Compound, Symmetry, System, Functional, Remark, Result, experiment
elementary step CH3CH2OH* → CH3CHOH* + H* over Ru(0001) in the presence of 1.3 adsorbed PhEt molecules per nm², -, "1.59 nm² cell, PhEt: ethylbenzene", RPBE//rev-vdW-DF2, "the reactant is unbound in this method, so this means little", activation barrier from the adsorbed reactant 1.26 eV, -
Ru–I bond cleavage on electron attachment to gas-phase RuI giving I⁻ and neutral Ru, -, -, B2GP-PLYP-D3(BJ)//ωB97X-D3(BJ), not checked against measurements; an atom's spin-orbit lowering may be too small, thermochemical threshold energy at 0 K -0.30 eV, -
wurtzite-type AlN with boron substituted on 4.17% of the cation sites, -, "(0001) film, εxx = εyy = 0%, single SQS cell (Al46B2N48)", DFT (LDA), not checked against measurements, static permittivity perpendicular to c (at fixed strain) 8.23; static permittivity along c (at fixed strain) 9.67, -
one H2 molecule on free-standing monolayer 1H-MoS2 with O in place of one S of the upper face, -, in its physisorption well on the upper side, r2SCAN+rVV10, -, height of its centre of mass above the sheet's mid-plane 3.89 Å; lateral distance of its centre of mass from the defect's centre 0.06 Å; acute angle between the molecule's axis and the sheet's normal 5 degrees; Bader charge of the molecule 0.00 e; shortest distance from the molecule's H to the sheet's O 2.43 Å; H-H bond length in the molecule 0.745 Å, -
amorphous In-Ga-Zn oxide (In:Ga:Zn = 1:1:2), -, "O atom (bonded to 2 In and 1 Ga at 1.83 to 2.16 Å), defect-free, quenched sample 6", LAK on r2SCAN geometries, such values missed their lab check; a learned potential made the glass, quadrupole coupling C_Q of ¹⁷O 5.30 MHz, -
3C-SiC (F-43m) with Sb on 1.56% of the C sites (7.6×10²⁰ cm⁻³), -, "periodic array of neutral dopants, at the undoped r2SCAN lattice, no spin-orbit coupling", TASK on r2SCAN geometries, not checked against measurements; the valence band edge is ill-defined, calculated mean energy of the Sb p level in the gap (above the valence band edge) 0.15 eV; calculated bottom of the Sb p level in the gap (above the valence band edge) -0.49 eV; calculated top of the Sb p level in the gap (above the valence band edge) 0.37 eV; filling of the Sb p level in the gap 100 %; share on Sb of the Sb p level in the gap 27 %, -
beta-zirconium monosilicide, Cmcm, -, DFT-PBEsol, -, lattice constant a 3.7316 Å; lattice constant b 9.8795 Å; lattice constant c 3.7416 Å, "a = 3.752, b = 9.9, c = 3.749 Å (powder, Debye-Scherrer X-ray diffraction, on the paper's own axes)"
surface-hydroxylated m-HfO2(001) (7.6 OH_br/nm²), -, "Cl atom (in ClMoO2; bonded to Mo; accepting an H bond from O) of the adsorbed product of the step O-H* + MoO2Cl2 → O-MoO2Cl* + HCl, surface coverage 0.95 nm⁻²", r2SCAN on r2SCAN+rVV10 geometries, the product may have lower forms, "Bader charge of Cl (ground state) -0.57 e; Bader charge of Cl (with the core hole, counting its charge) 0.08 e; adsorbate's gain of Bader electrons with the core hole (which overstates the charge transfer) 0.26", -